[r2SCAN] rhombohedral SrZnO2 (strontium zinc oxide) (space group R-3m), +2% (10-10) biaxial strain: electron effective mass = 0.52 m0
[HSE06] L10 CoPt (space group P4/mmm), +0.5% uniaxial strain along [001]: magnetization M = 1.25 μ_B/atom [measured: unstrained CoPt (P4/mmm): net moment 1.2 μB/atom]
[rMS-RPBEl] Sc4TiCd5 (space group P4/mmm), +1% biaxial strain in the (110) plane: magnetization M = 0.13 μ_B/atom
[HSE06] hexagonal Al2Cd3Sr (space group P6/mmm): single-crystal elastic constant C33 = 104.6 GPa, single-crystal elastic constant C44 = 19.75 GPa, ν_H = 0.273, speed of sound (longitudinal, polycrystalline) = 3.771 km s⁻¹, speed of sound (shear waves, polycrystal) = 2.107 km s⁻¹, Debye temperature derived from elastic moduli = 242.4 K